Computed values

With r2SCAN+rVV10, we obtain for SiMe3(NMe2) adsorbed on bare θ-TaN(0001), ending in Ta (coverage 1.12 per nm², intact) (remark: the surface is metastable, as it has a lower form; at best metastable, as a reacted form is lower in r2SCAN+rVV10) an E_def(surface) of 0.18 eV, an adsorbate distortion energy of 0.38 eV, an interaction energy between the distorted adsorbate and distorted surface of -1.81 eV and a nonlocal dispersion component of E_ads of -0.73 eV.
Calculations on LiPt7 [Fm-3m, #225] with DFT-r2SCAN yield an a-axis length of 7.7973 angstrom. In experiments on LiPt7 (Fm-3m), a = 7.725 Å (diffraction).
With r2SCAN-D4/SMD//B3LYP-D4 with 12 explicit outer waters, we obtain for the aqueous equilibrium [Y(H2O)8]³⁺ + C6H5O7³⁻ ⇌ [Y(C6H5O7)(H2O)5] + 3 H2O (ligand, in any protonation state: citrate) (remark: the same calculation in ωB97M-V/SMD missed its lab check; the method's mean absolute error on like measurements is 1.9 log units) a log₁₀ K_bind (25 °C) of 14.8.
With r2SCAN+rVV10, we obtain for Mg at the Cu(111)/bilayer graphene coincidence interface (area per solute 0.66 nm², commensurate at 12:13 surface cells, twist angle of 16.1°, in-plane strains of -1.5% and -1.5% in the graphene) (remark: not checked against measurements; an idealized interface, with no sites tried inside the graphene) a surface segregation energy, substitutional solute in bulk Cu to the Cu fracture surface, negative if bound of -0.69 eV.
With one-shot HSE06 on r2SCAN+rVV10 orbitals and geometries, we obtain for a Pca2_1 Hf0.5Zr0.5O2 (001) slab in vacuum (3 cation layers) (polar axis along c, alternating Hf and Zr planes, 2 H2O adsorbed on each surface and 1 H⁺ transferred from the positive to the negative surface per 26 Å² cell) (remark: not checked against measurements; sensitive to the arrangement of H; the k-mesh can miss a band edge) an ionization potential (IP) on the positive-polarization side of 6.85 eV, an ionization energy (IE) at the face with negative polarization charge of 6.38 eV, a χ (P⁺ surface) of 0.96 eV, an electron affinity (negative polarization face) of 0.49 eV and a calculated band gap (counting any surface states) of 5.89 eV.
Calculations on [TiCl(H2O)5]³⁺(aq) (singlet state, octahedral geometry) with ωB97M-V/SMD//B3LYP-D4 with no outer waters yield a Wiberg bond index (WBI) between Ti and Cl of 1.22, a minimum Ti–water Wiberg bond order of 0.44 and a largest Ti–water Wiberg bond order of 0.56.
Calculations on Pca2₁ ZrO2 with 6.25% Gd on cation sites, compensated by vacancies on 1.56% of O sites ((111) film, 0% biaxial strain, one Zr30Gd2O63 SQS) with DFT-PBEsol (remark: not checked against measurements) yield a ⟨ε^S⟩, static relative permittivity of 27.8, an εzz^S (static, z along the film normal) of 27.0, an ε∞ (mean) of 5.42, a static dielectric constant along the long a axis at fixed strain of 22.5, a static dielectric constant along b at fixed strain of 29.0 and a low-frequency dielectric constant along [001], the polar axis, at constant strain of 31.9.
With r2SCAN+rVV10, we obtain for an antipolar Pbca HfO2 (001) slab in vacuum (8 cation layers) (bare slab, Miller indices for a 10.0 × 5.2 × 5.0 Å cell) (remark: not checked against measurements) an avg. bond length (cation layer no. 1 from the surface, top/bottom avg.) of 2.077 angstrom, an avg. bond length (cation layer no. 2 from the surface, top/bottom avg.) of 2.129 angstrom, an avg. bond length (cation layer no. 3 from the surface, top/bottom avg.) of 2.133 angstrom and an avg. bond length (cation layer no. 4 from the surface, top/bottom avg.) of 2.133 angstrom.
Calculations on Si (Fd-3m) with B on 1.56% of the Si sites (7.7×10²⁰ cm⁻³) (periodic array of neutral dopants, at the undoped r2SCAN lattice, no spin-orbit coupling) with DFT-r2SCAN (remark: not checked against measurements) yield an εv − εF of 0.255 eV and a depth of the Fermi level below the CBM of 1.021 eV.
With TASK, we obtain for ε-Cu3Sn [Pmmn] (with the a axis shorter than b) (remark: not checked against measurements) a (ρ₀λ)_a, constant mean free path of 9.52 ×10⁻¹⁶ Ω m², a (ρ₀λ)_b, constant mean free path of 9.48 ×10⁻¹⁶ Ω m², a resistivity–mean free path product for transport along c, constant-λ approximation of 10.3 ×10⁻¹⁶ Ω m² and a product of bulk resistivity and electron mean free path, averaged over current directions, with constant mean free path of 9.76 ×10⁻¹⁶ Ω m².
With rev-vdW-DF2, we obtain for H atom transfer from adsorbed SiH4 to the Si-terminated TaSi2(10-12) surface, leaving SiH3* (remark: this method missed its lab check) a reaction barrier measured from the adsorbed reactant of 0.05 eV and a transition-state energy relative to the gas-phase reactant of -0.76 eV.
Calculations on the gas-phase dissociation Zn(OH)(acac) → Zn(acac) + OH (acac: acetylacetonato) with B2GP-PLYP-D3(BJ)//ωB97X-D3(BJ) (remark: not checked against measurements) yield a ΔE_diss(0 K) of 4.19 eV.
Calculations on SiN(C(CH3)(NCH3))(CH3)_ad → Me-amd_ad + Si_ad at the iridium (111) surface (Me-amd: N,N'-dimethylacetamidinate) with harmonic transition-state theory on optB88-vdW//rev-vdW-DF2 (remark: the same calculation in rev-vdW-DF2 missed its lab check on barriers) yield a log10(kf/s⁻¹) at 200 °C of 11.5, a log10(kf/s⁻¹) at 300 °C of 11.7, a log10(kf/s⁻¹) at 400 °C of 11.8 and a log10 of the reverse reaction rate per site in s⁻¹ at unit coverages and 300 °C of 8.5.
With RPBE on r2SCAN+rVV10 geometries, we obtain for one Cu atom on free-standing monolayer GaSe with one Se vacancy in the upper face (remark: not checked against measurements; a trap on the path costs more to leave; from below, a trap on the path costs more to leave; leaving the opening costs more) an energy barrier for penetration through the sheet from above, measured from the landing site of 1.10 eV and a ΔE‡ for upward passage through the sheet, relative to the landing site on the lower face of 0.05 eV.
Calculations on a (30-32) twin boundary in MoP with the WC structure with RPBE (remark: not checked against measurements) yield an excess energy of the grain boundary per unit area of 1.475 J m⁻².
Calculations on a vacancy of W beside an adatom of H in free-standing monolayer 2H-WS2 with rev-vdW-DF2 (remark: not checked against measurements) yield a formation energy when neutral (from H2 gas and bcc W) of 6.11 eV.
Calculations on an O atom (bonded to 1 In and 2 Ga; 3.16 Å from the defect) at an O vacancy (charge 0; the missing O was bonded to 2 In and 1 Ga; nearest metals In at 1.8 Å, In at 2.3 Å, Ga at 3.0 Å, Ga at 3.1 Å and Ga at 3.3 Å) in a-InGaO (In:Ga = 1:1) with HSE06 on r2SCAN geometries (remark: such values missed their lab check; a learned potential made the glass) yield an oxygen-17 quadrupolar coupling C_Q of 6.41 MHz.
Calculations on the formation of the Rh(NH2)⁺/F⁻ ion pair in electron collisions with free RhF(NH2) molecules with ωB97M-V//ωB97X-D3(BJ) (remark: not checked against measurements; a ground state's spin is unsure) yield a thermodynamic threshold energy at 0 K of 8.36 eV.
With detailed balance with unit sticking on optB88-vdW//rev-vdW-DF2, we obtain for surface-bound RuCl3 on aluminum-terminated RuAl(100) (remark: the same calculation in rev-vdW-DF2 missed its lab check on binding energies; a bond is so stretched that an adsorbate may be little more than its pieces; some starts fell apart, so it may be short-lived) a log10(kd/s⁻¹) for desorption at 200 °C of -44.8, a log10(kd/s⁻¹) for desorption at 300 °C of -33.8 and a log10(kd/s⁻¹) for desorption at 400 °C of -26.2.
With r2SCAN+rVV10, we obtain for the reaction La-O + H2O → La-OH + H-O of one molecule with one La-O bond in amorphous La2Si2O7 (at one 2.36 Å bond picked for a low product, with the attacked La bonded to 7 O, and the leaving O to 3 La at angles of 109° and 110° to the bond) (remark: this method missed its lab check on reaction energies; a learned potential made the glass; other bonds change too; the search is unsure in glasses with a metal; the molecule falls apart with no barrier; the attacked bond doesn't fully break) an energy change on reaction, starting from the free gas and the gas-free glass (negative when favoured) of -1.95 eV.
With transition-state theory on optB88-vdW//r2SCAN+rVV10, we obtain for the reaction [CHO2]* + MoCl5 → Cl* + [CHO2]MoCl4* at a full inhibitor layer of HCOOH (bound by HCOOH → CHO2* + ½ H2; 7.4 per nm²) on clean W(110) (A = 1.48 nm², P = 10 Pa) (remark: not checked against measurements; the product can fall back, so it assumes a further step that takes 1 s; with estimated vibrations) a log10 of the net turnover frequency in s⁻¹ at 250 °C, neglecting competing reactions of -5.4, a log10 of the net turnover frequency in s⁻¹ at 400 °C, neglecting competing reactions of -4.8 and a log10 of the net turnover frequency in s⁻¹ at 550 °C, neglecting competing reactions of -6.3.
With DFT-r2SCAN, we obtain for He at an interstitial site in titanium disilicide [Fddd, #70] (most stable site, He next to 1 Ti and 2 Si, host Si displaced off the lattice sites, He taken from He gas) (remark: not checked against measurements) a solution energy E_sol excluding zero-point energy of 3.94 eV and a ZPE-corrected solution energy of 4.06 eV.
Calculations on interstitial H in amorphous In-Ga-Zn oxide (In:Ga:Zn = 2:2:1) (mean over 4 sites with 1 In + 1 Ga + 1 Zn around the hydroxyl's O) with DFT-HSE06 (remark: a learned potential made the glass; not checked against measurements) yield a minimum one-hop energy barrier, proton to another O atom, q = +1 of 0.61 eV.
With r2SCAN on r2SCAN+rVV10 geometries, we obtain for a Ti atom (bonded to 4 O, and to O of the surface) of intact adsorbed Ti(OiPr)4 on hydroxylated α-Al2O3(0001), with 15.3 bridging OH per nm² (coverage 0.73 per nm²) (remark: less sure, as electrons probably drifted into a level that the hole pulls down) a QTAIM charge of Ti in the presence of the core hole, including the hole's charge of 2.03 e and an adsorbate Bader electron gain in the core-hole state (overstates charge transfer) of 0.21.